Calculated properties

- shandite-type Co$_{3}$Sn$_{2}$S$_{2}$: PBE+D3 cell volume per atom 15.1 Å3/atom; vs expt.: volume = 15.54 Å³/atom (diffraction)
- double perovskite Sr$_{2}$InNbO$_{6}$ [P2$_{1}$/c, No. 14]: B3LYP theoretical electronic band gap 5.40 eV
- KB$_{3}$O$_{5}$ [P2$_{1}$/c, No. 14]: DFT (PBE) theoretical electronic band gap 5.22 eV
- spinel Co$_{3}$O$_{4}$: MS2 lattice parameter along the a axis 8.065 Å; vs expt.: a = 8.11 Å (spinel)
- CdI2-type TiCl$_{2}$ [P$\bar{3}$m1, No. 164]: HSE06+D3 (remark: it relaxed far from the starting structure) theoretical direct gap E$_{g}$^dir 2.66 eV
- 7M weberite Ca$_{2}$Ta$_{2}$O$_{7}$: DFT (PBE) (remark: of the electrons alone, at long wavelengths) index of refraction (n) 2.15, birefringence 0.0152
- LuCoC$_{2}$ [Amm2, No. 38]: optB86b-vdW lattice parameter along the a axis 3.410 Å, b-axis length 4.460 Å, cell length c 5.921 Å; vs expt.: a = 3.421, b = 4.488, c = 5.989 Å (295 K, powder X-ray diffraction, on the paper's own axes)
- orthorhombic BaBr2 [Pnma]: r2SCAN0 cell volume per atom 34.4 Å3/atom; vs expt.: volume = 33.90 Å³/atom (diffraction)
- jadarite NaLiHSiB$_{3}$O$_{8}$: DFT (r2SCAN) lattice parameter along the a axis 6.740 Å, b-axis length 13.810 Å, cell length c 7.669 Å, angle between the a and c axes 124.19 degrees
- Li$_{2}$In$_{2}$GeS$_{6}$ [Cc, No. 9]: r2SCAN0 lattice parameter along the a axis 12.246 Å, b-axis length 7.141 Å, cell length c 12.195 Å, angle between the a and c axes 110.04 degrees; vs expt.: a = 12.165, b = 7.084, c = 12.131 Å (single crystal, 296 K, single-crystal diffraction, on the paper's own axes)
- In2BP3O12 [P63/m]: rVV10 formation enthalpy -2.17 eV/atom
- YCl3 [C2/m]: RPBE lattice parameter along the a axis 7.103 Å, b-axis length 12.296 Å, cell length c 7.673 Å, angle between the a and c axes 107.90 degrees; vs expt.: a = 6.92, b = 11.94, c = 6.44 Å (diffraction, on the paper's own axes)
- BaLa2In2Se7 [Pbam], on the r2SCAN+rVV10 structure: evGW0 theoretical direct gap E$_{g}$^dir 2.02 eV
- RhGa$_{3}$ [P4$_{2}$/mnm, No. 136]: revPBE cell volume per atom 18.2 Å3/atom; vs expt.: RhGa3 (Cmc21): volume = 15.56 Å³/atom (diffraction)
- KEuSiS$_{4}$ [P2$_{1}$, No. 4]: r2SCAN+D4 magnetic moment 0.86 Bohr magnetons per atom
- Rb$_{3}$Ta$_{2}$AsS$_{11}$ [Cc, No. 9]: HSE06+D3 formation enthalpy -0.97 eV/atom
- wulfenite (PbMoO$_{4}$), on the r2SCAN structure: r2SCAN with independent particles and HSE06's gap, where absorption reaches 1 per μm (remark: by direct transitions alone, 0.14 eV above the indirect gap) theoretical optical bandgap (E$_{g}$^opt) 3.89 eV
- HgSb4S8 [C2/c]: r2SCAN0 lattice parameter along the a axis 21.992 Å, b-axis length 4.232 Å, cell length c 30.240 Å, angle between the a and c axes 103.37 degrees
- KCu$_{3}$S$_{2}$ [C2/m, No. 12]: revPBE+D3 theoretical electronic band gap 0.59 eV; vs expt.: band gap = 1.46 eV (powder, UV-vis absorption)
- defect chalcopyrite ZnIn$_{2}$Te$_{4}$: SCAN lattice parameter along the a axis 6.180 Å, cell length c 12.443 Å; vs expt.: a = 6.12 Å (x-ray diffraction)
- Cs$_{2}$CdGe$_{3}$Se$_{8}$ [P2$_{1}$2$_{1}$2$_{1}$, No. 19]: AM05 formation enthalpy -0.64 eV/atom
- BaLa$_{2}$In$_{2}$S$_{7}$ [Pbam, No. 55]: SCAN cell volume per atom 24.8 Å3/atom
- CaWO$_{4}$ [I4$_{1}$/a, No. 88]: MS2 lattice parameter along the a axis 5.244 Å, cell length c 11.337 Å; vs expt.: a = 5.25, c = 11.4 Å (scheelite)
- rock-salt CoO [Fm-3m]: BEEF-vdW cell volume per atom 9.8 Å3/atom; vs expt.: volume = 9.68 Å³/atom (diffraction)